Computed values

When C3Si (Pmma) is calculated with HSE, the unit-cell edge length a is 2.789 Å, the cell parameter along the b axis is 2.800 Å, the length of lattice vector c is 8.108 Å, the mass density is 3.363 g/cc, the mean NN distance is 1.683 Å and the min. C–1NN distance is 1.631 Å.

We ran r²SCAN on wolframite-type nickel tungstate (at p = 2 GPa) and found that its unit-cell edge length a is 4.565 Å, its cell parameter along the b axis is 5.643 Å, its length of lattice vector c is 4.905 Å, its mass density is 8.057 g/cc, its mean NN distance is 1.880 Å and its min. Ni–1NN distance is 2.024 Å. Experimentally, NiWO4 (monoclinic wolframite, P2/c) has a = 4.599, c = 4.907 Å (diffraction, on the paper's own axes).

We ran r²SCAN on SBN50 (P2/m) and found that its unit-cell edge length a is 6.026 Å, its cell parameter along the b axis is 3.874 Å, its length of lattice vector c is 10.50 Å, its mass density is 5.344 g/cc, its mean NN distance is 1.985 Å and its lattice parameter β (conventional cell) is 90.72 °.

We ran r²SCAN on MgTi2O4 (Cmcm) ((001) plane strained biaxially by -3%) and found that its unit-cell edge length a is 2.792 Å, its cell parameter along the b axis is 9.294 Å, its length of lattice vector c is 10.13 Å, its mass density is 4.648 g/cc, its mean NN distance is 2.004 Å and its min. Mg–1NN distance is 2.032 Å. Measurements on unstrained MgTi2O4 (spinel, Fd-3m) find a density of 4.05 g/cm³ (pycnometry).

We ran r²SCAN on V2Pd3 (I4/mmm) and found that its unit-cell edge length a is 2.702 Å, its length of lattice vector c is 19.36 Å, its mass density is 9.897 g/cc, its mean NN distance is 2.661 Å, its min. Pd–1NN distance is 2.651 Å and its largest Pd–ligand distance in the first coordination shell is 2.869 Å.

We ran r²SCAN+rVV10 on WSnS2Se2 (P3m1) and found that its unit-cell edge length a is 3.529 Å, its length of lattice vector c is 12.29 Å, its mass density is 6.573 g/cc and its mean NN distance is 2.554 Å.

We ran HSE on Ga2Al3AsSb4 (Cm) (ε_[010] = +2%, uniaxial) and found that its unit-cell edge length a is 22.26 Å, its cell parameter along the b axis is 4.377 Å, its length of lattice vector c is 6.004 Å, its mass density is 4.612 g/cc, its mean NN distance is 2.592 Å and its min. Sb–1NN distance is 2.652 Å.

We ran r²SCAN on Ge5Si4C (Imm2) and found that its unit-cell edge length a is 3.758 Å, its cell parameter along the b axis is 3.803 Å, its length of lattice vector c is 26.85 Å, its mass density is 4.220 g/cc, its mean NN distance is 2.288 Å and its min. Ge–1NN distance is 2.189 Å.